Computed values

formula, space group, case, method, remark, result, observed
ordered ZnS0.5Se0.375Te0.125, P3m1, -, B3LYP, -, computed minimum vertical band gap 1.564 eV, -
TiNiSi2, P4/mmm, "uniaxial strain ∥ [001]: +3%, transverse dimensions constant", DFT-PBEsol, -, computed bandgap 0.00 eV, -
Pb2Zn2SeSTe2, P3m1, -, PET-OMat-S (machine-learned potential), without LO-TO splitting, highest phonon wavenumber at q = 0 (without LO–TO splitting) 268 1/cm, -
ordered YGa1.5Al1.5N4, Pm, -, DFT-PBEsol, -, volume per atom 12.0 A^3/atom, -
Li6SbBi, R-3m, -0.5% isotropic strain within the (0001) plane, DFT-r2SCAN, -, lattice constant a 4.649 Å; c-axis lattice parameter 22.89 Å; density 4.330 g/cm3; average nearest-neighbor distance 2.834 Å; longest Li–neighbour distance in the first coordination sphere 2.901 Å; out-of-plane strain normal to (0001) 0.045 %, -
ordered MoS1.75Se0.25, Cm, +0.5% uniaxial strain parallel to [010], r2SCAN+D3(BJ), -, computed bandgap 0.90 eV, -
FePtAs, P-62m, -, DFT-PBE, -, DOS within ~0.2 eV of E_F 1.028 states/eV per atom; spin polarization near the Fermi level -68.08 %; maximum local spin moment 2.745 μB, -
Si3CO8, C2, -, HSE06@PBE, -, computed minimum vertical band gap 7.887 eV, -
Ru2NiCu, R-3m, -, DFT (LDA), -, DOS within ~0.2 eV of E_F 1.283 states/eV per atom; avg. Fermi velocity v_F 3.151 10⁵ m/s, -
ordered Ga0.5Al0.5P0.875As0.125, P3m1, -0.5% uniaxial strain parallel to [0001], GLLB-SC, -, direction-averaged hole mass m_h (harmonic mean) 0.316 m0, -
AlAsO4, I-4, "-3% uniaxial strain along [001], other dimensions held", DFT-PBEsol, -, static dielectric constant ε_0 4.3, -
delta3-molybdenum mononitride, -, under 10 GPa pressure, PET-MAD-S 1.6 (machine-learned potential), -, volume per atom 9.7 A^3/atom, MoN (P63mc) at ambient pressure: volume = 10.01 Å³/atom (diffraction)
MoSeTe, -, "two-dimensional (2D) nanosheet, +1.5% in-plane uniaxial strain perpendicular to the shortest lattice vector", DFT-PBE, -, min. optical phonon freq. at Γ (imag. as negative) 132.3 1/cm, -
Ba6SnPbO2, Fm-3m, -, DFT-PBE, doubtful, average nearest-neighbor distance 2.999 Å; lattice constant a 11.08 Å, -
HfZrSe4, C2/m, +1.5% biaxial strain in the (100) plane, r2SCAN+rVV10, -, strain energy E_s 4.929 meV/atom; average in-plane stress (tensile positive) 2.024 GPa, -
TiC3O8, C2, -, DFT-PBEsol, -, volume per atom 8.8 A^3/atom, -